DFT results

Within SevenNet-l3i5 (machine-learned potential), SrCaSn₂O₆ [P4/mmm] is found to have a polycrystalline shear modulus in the Voigt-Reuss-Hill approximation of 82.86 GPa, an E_VRH of 209.2 GPa, a single-crystal elastic constant C11 of 285.1 GPa, a single-crystal elastic constant C12 of 79.03 GPa, a single-crystal elastic constant C13 of 76.41 GPa and a single-crystal elastic constant C33 of 286.2 GPa.
Within SevenNet-0 (machine-learned potential), Ca₂MoFeSi₂ [P-4m2] is found to have a polycrystalline shear modulus in the Voigt-Reuss-Hill approximation of 27.12 GPa, an E_VRH of 67.23 GPa, a single-crystal elastic constant C11 of 104.5 GPa, a single-crystal elastic constant C12 of 60.15 GPa, a single-crystal elastic constant C13 of 29.72 GPa and a single-crystal elastic constant C33 of 32.74 GPa.
Within SevenNet-0 (machine-learned potential), Mn₆AuZnN₂ [P4/mmm] is found to have a polycrystalline shear modulus in the Voigt-Reuss-Hill approximation of 39.76 GPa, an E_VRH of 96.90 GPa, a single-crystal elastic constant C11 of 144.7 GPa, a single-crystal elastic constant C12 of 23.48 GPa, a single-crystal elastic constant C13 of 12.40 GPa and a single-crystal elastic constant C33 of 132.1 GPa.
Within SevenNet-l3i5 (machine-learned potential), Sc₂ZnO₄ [R3m] is found to have a polycrystalline shear modulus in the Voigt-Reuss-Hill approximation of 55.95 GPa, an E_VRH of 149.2 GPa, a single-crystal elastic constant C11 of 243.8 GPa, a single-crystal elastic constant C12 of 144.7 GPa, a single-crystal elastic constant C13 of 87.98 GPa and a single-crystal elastic constant C33 of 223.2 GPa.
Within PET-OMat-S (machine-learned potential), Ge3Pb2C3 [P3m1] is found to have a polycrystalline shear modulus in the Voigt-Reuss-Hill approximation of 39.12 GPa, an E_VRH of 100.6 GPa, a single-crystal elastic constant C11 of 234.6 GPa, a single-crystal elastic constant C12 of 58.79 GPa, a single-crystal elastic constant C13 of 7.26 GPa and a single-crystal elastic constant C33 of 133.7 GPa.
HfVO₄ [Pc] was studied in PET-OMat-S (machine-learned potential), where its polycrystalline shear modulus in the Voigt-Reuss-Hill approximation equals 92.35 GPa, its E_VRH equals 240.4 GPa, its ν_VRH equals 0.302, its isotropic aggregate VP equals 6.612 km/s, its isotropic aggregate VS equals 3.523 km/s and its elastic-constant Debye temperature TD equals 528.3 K.
Ge-II was studied in PET-OMAD-S (machine-learned potential), where its polycrystalline shear modulus in the Voigt-Reuss-Hill approximation equals 35.84 GPa, its E_VRH equals 93.14 GPa and its ΔE (vs. P63/mmc phase) equals 156.2 meV atom⁻¹. Measurements on Ge (Fd-3m) find a shear modulus of 56.46 GPa and a Young's modulus of 132 GPa.
Within MACE-MPA-0+D3(BJ) (machine-learned potential), Ga₃ScO₆ [R-3] (R-3 ordered phase, 50% dissimilar pairs) is found to have a polycrystalline shear modulus in the Voigt-Reuss-Hill approximation of 79.27 GPa, an E_VRH of 209.4 GPa, a frequency of the highest optical mode at Γ in the computed cell of 673.9 cm^-1, a total-energy difference E − E(ordered R3) of 2.993 meV atom⁻¹, a ν_VRH of 0.321 and an isotropic aggregate VP of 7.294 km/s.
SnGe [P63mc] was studied in DFT-LDA, where its polycrystalline shear modulus in the Voigt-Reuss-Hill approximation equals 32.92 GPa, its E_VRH equals 82.71 GPa, its single-crystal elastic constant C11 equals 105.1 GPa, its single-crystal elastic constant C12 equals 37.29 GPa, its single-crystal elastic constant C13 equals 25.79 GPa and its single-crystal elastic constant C33 equals 121.0 GPa.
VNb₂TaO₈ [P2/m] was studied in MACE-MPA-0 (machine-learned potential), where its polycrystalline shear modulus in the Voigt-Reuss-Hill approximation equals 62.04 GPa, its E_VRH equals 164.1 GPa, its ν_VRH equals 0.323, its isotropic aggregate VP equals 6.175 km/s, its isotropic aggregate VS equals 3.159 km/s and its elastic-constant Debye temperature TD equals 458.4 K.
Within r2SCAN meta-GGA, BeSeO₄ [I-4] is found to have a polycrystalline shear modulus in the Voigt-Reuss-Hill approximation of 29.09 GPa, an E_VRH of 67.69 GPa, a single-crystal elastic constant C11 of 75.50 GPa, a single-crystal elastic constant C12 of -12.35 GPa and a single-crystal elastic constant C13 of 28.99 GPa.
Within PET-OMAD-S (machine-learned potential), AgLiCu₂Te₂ [P-3m1] is found to have a polycrystalline shear modulus in the Voigt-Reuss-Hill approximation of 13.73 GPa, an E_VRH of 38.22 GPa, a single-crystal elastic constant C11 of 99.76 GPa, a single-crystal elastic constant C12 of 42.00 GPa, a single-crystal elastic constant C13 of 42.76 GPa and a single-crystal elastic constant C33 of 79.87 GPa.
ScAl3O6 [R3] was studied in MACE-MPA-0 (machine-learned potential), where its polycrystalline shear modulus in the Voigt-Reuss-Hill approximation equals 112.4 GPa, its E_VRH equals 285.0 GPa, its single-crystal elastic constant C11 equals 392.9 GPa, its single-crystal elastic constant C12 equals 158.7 GPa, its single-crystal elastic constant C13 equals 107.1 GPa and its single-crystal elastic constant C33 equals 325.3 GPa.
Within MEAM (force field), wurtzite AlN [P6₃mc] is found to have a polycrystalline shear modulus in the Voigt-Reuss-Hill approximation of 70.18 GPa, an E_VRH of 191.6 GPa, a single-crystal elastic constant C11 of 328.1 GPa, a single-crystal elastic constant C12 of 202.7 GPa, a single-crystal elastic constant C13 of 176.5 GPa and a single-crystal elastic constant C33 of 358.5 GPa. As measured, it has a shear modulus of 130 GPa (polycrystal, ultrasonic), a Young's modulus of 345 GPa (hexagonal), a C11 of 410 GPa (wurtzite, 300 K), a C12 of 148.5 GPa (single crystal, 300 K), a C13 of 99 GPa and a C33 of 395 GPa (hexagonal, single crystal, 298 K).
Within PET-OMAD-S (machine-learned potential), W2NbC3 [Immm] is found to have a polycrystalline shear modulus in the Voigt-Reuss-Hill approximation of 148.2 GPa, an E_VRH of 386.7 GPa, a ν_VRH of 0.305, an isotropic aggregate VP of 6.360 km/s, an isotropic aggregate VS of 3.368 km/s and an elastic-constant Debye temperature TD of 511.4 K.
YTiO₃ [Pm-3m] was studied in PET-OMat-S (machine-learned potential), where its polycrystalline shear modulus in the Voigt-Reuss-Hill approximation equals 45.13 GPa, its E_VRH equals 124.9 GPa, its single-crystal elastic constant C11 equals 332.3 GPa, its single-crystal elastic constant C12 equals 102.6 GPa, its single-crystal elastic constant C44 equals 21.27 GPa and its ν_VRH equals 0.384.
Fe₂CoPt [P4mm] was studied in MACE-MPA-0 (machine-learned potential), where its polycrystalline shear modulus in the Voigt-Reuss-Hill approximation equals 77.72 GPa, its E_VRH equals 206.1 GPa, its single-crystal elastic constant C11 equals 307.2 GPa, its single-crystal elastic constant C12 equals 98.83 GPa, its single-crystal elastic constant C13 equals 179.5 GPa and its single-crystal elastic constant C33 equals 244.5 GPa.
IrCuAl₄ [P4/mmm] was studied in MACE-MPA-0 (machine-learned potential), where its polycrystalline shear modulus in the Voigt-Reuss-Hill approximation equals 54.62 GPa, its E_VRH equals 142.0 GPa, its single-crystal elastic constant C11 equals 219.8 GPa, its single-crystal elastic constant C12 equals 43.48 GPa, its single-crystal elastic constant C13 equals 72.75 GPa and its single-crystal elastic constant C33 equals 257.6 GPa.
MgCdIn₄O₈ [F-43m] was studied in DFT (PBEsol), where its polycrystalline shear modulus in the Voigt-Reuss-Hill approximation equals 51.06 GPa, its E_VRH equals 136.7 GPa, its single-crystal elastic constant C11 equals 189.0 GPa, its single-crystal elastic constant C12 equals 116.7 GPa and its single-crystal elastic constant C44 equals 64.40 GPa.
Within PET-OMat-S (machine-learned potential), TiWNbC₂ [R3m] is found to have a polycrystalline shear modulus in the Voigt-Reuss-Hill approximation of 128.1 GPa, an E_VRH of 324.4 GPa, a single-crystal elastic constant C11 of 426.6 GPa, a single-crystal elastic constant C12 of 112.6 GPa, a single-crystal elastic constant C13 of 150.7 GPa and a single-crystal elastic constant C33 of 401.5 GPa.
Within PET-MAD-S 1.6 (machine-learned potential), cubic perovskite CsSnF₃ is found to have a polycrystalline shear modulus in the Voigt-Reuss-Hill approximation of 19.45 GPa, an E_VRH of 51.60 GPa, a single-crystal elastic constant C11 of 97.14 GPa, a single-crystal elastic constant C12 of 25.75 GPa, a single-crystal elastic constant C44 of 12.64 GPa and a ν_VRH of 0.326.
cubic AlSb was studied in PET-MAD-S 1.6 (machine-learned potential), where its polycrystalline shear modulus in the Voigt-Reuss-Hill approximation equals 26.41 GPa, its E_VRH equals 67.57 GPa, its single-crystal elastic constant C11 equals 74.16 GPa, its single-crystal elastic constant C12 equals 39.43 GPa, its single-crystal elastic constant C44 equals 34.98 GPa and its ν_VRH equals 0.279. In experiments on it, the shear modulus is 31.1 GPa (zincblende, isotropic polycrystal average), the Young's modulus is 83 GPa (polycrystal, 298 K), the C11 is 87.69 GPa (single crystal, 298 K), the C12 is 44.2 GPa (single crystal, 298 K, adiabatic), the C44 is 41.6 GPa (cubic ZnS structure) and the Poisson's ratio is 0.33 (zincblende).
Cd₃SSe₂ [I-4m2] was studied in SevenNet-0 (machine-learned potential), where its polycrystalline shear modulus in the Voigt-Reuss-Hill approximation equals 13.84 GPa, its E_VRH equals 37.81 GPa, its single-crystal elastic constant C11 equals 69.54 GPa, its single-crystal elastic constant C12 equals 30.43 GPa, its single-crystal elastic constant C13 equals 41.67 GPa and its single-crystal elastic constant C33 equals 57.33 GPa.
Co₄HfTiGe₄ [Cmmm] was studied in MACE-MPA-0 (machine-learned potential), where its polycrystalline shear modulus in the Voigt-Reuss-Hill approximation equals 61.24 GPa, its E_VRH equals 164.6 GPa, its ν_VRH equals 0.344, its isotropic aggregate VP equals 5.435 km/s, its isotropic aggregate VS equals 2.652 km/s and its elastic-constant Debye temperature TD equals 365.0 K.
Within DFT (PBE), Al₂PAs [R3m] (with the lattice vectors of Ga₂PAs) is found to have a polycrystalline shear modulus in the Voigt-Reuss-Hill approximation of 43.20 GPa, an E_VRH of 108.3 GPa, a single-crystal elastic constant C11 of 138.7 GPa, a single-crystal elastic constant C12 of 44.70 GPa and a single-crystal elastic constant C13 of 36.09 GPa.
Within GFN1-xTB (tight binding), InGa₅P₆ [Cm] is found to have a polycrystalline shear modulus in the Voigt-Reuss-Hill approximation of 37.80 GPa and an E_VRH of 96.30 GPa.
Na₃CuI₄ [P-43m] was studied in r2SCAN meta-GGA, where its polycrystalline shear modulus in the Voigt-Reuss-Hill approximation equals 2.86 GPa, its E_VRH equals 8.10 GPa, its single-crystal elastic constant C11 equals 18.68 GPa, its single-crystal elastic constant C12 equals 14.44 GPa and its single-crystal elastic constant C44 equals 3.50 GPa.
Within PET-OMat-S (machine-learned potential), Cr₆BSnSi [P-6] is found to have a polycrystalline shear modulus in the Voigt-Reuss-Hill approximation of 63.69 GPa, an E_VRH of 168.6 GPa, a single-crystal elastic constant C11 of 251.9 GPa, a single-crystal elastic constant C12 of 137.0 GPa, a single-crystal elastic constant C13 of 110.5 GPa and a single-crystal elastic constant C33 of 224.7 GPa.
diamond cubic Si [Fd-3m] was studied in modified Tersoff (force field), where its polycrystalline shear modulus in the Voigt-Reuss-Hill approximation equals 68.92 GPa, its E_VRH equals 168.3 GPa, its single-crystal elastic constant C11 equals 172.5 GPa, its single-crystal elastic constant C12 equals 64.63 GPa, its single-crystal elastic constant C44 equals 81.18 GPa and its ν_VRH equals 0.221. When Si (Fd-3m) is measured, the shear modulus is 65 GPa, the Young's modulus is 160 GPa (298 K), the C11 is 167.4 GPa (single crystal, 298 K), the C12 is 64 GPa (cubic, single crystal, 298 K), the C44 is 79.6 GPa (cubic, single crystal, 298 K) and the Poisson's ratio is 0.22 (diamond, single crystal).
B20 CoSi [P2₁3] was studied in DFT (PBE), where its polycrystalline shear modulus in the Voigt-Reuss-Hill approximation equals 116.7 GPa, its E_VRH equals 297.4 GPa, its single-crystal elastic constant C11 equals 367.7 GPa, its single-crystal elastic constant C12 equals 145.6 GPa, its single-crystal elastic constant C44 equals 120.6 GPa and its ν_VRH equals 0.274. In experiments on it, the C11 is 345.3 GPa (single crystal, 300 K), the C12 is 131.3 GPa (single crystal, 300 K) and the C44 is 118.5 GPa (single crystal, 6.5 K, sound velocities).
Within SevenNet-l3i5 (machine-learned potential), Sr₂TaSnO₆ [C2/m] is found to have a polycrystalline shear modulus in the Voigt-Reuss-Hill approximation of 51.09 GPa and an E_VRH of 133.6 GPa.
AuAg₈In₂Sb [Amm2] was studied in MACE-MPA-0 (machine-learned potential), where its polycrystalline shear modulus in the Voigt-Reuss-Hill approximation equals 15.73 GPa, its E_VRH equals 43.92 GPa, its ν_VRH equals 0.396, its isotropic aggregate VP equals 3.023 km/s, its isotropic aggregate VS equals 1.256 km/s and its elastic-constant Debye temperature TD equals 157.0 K.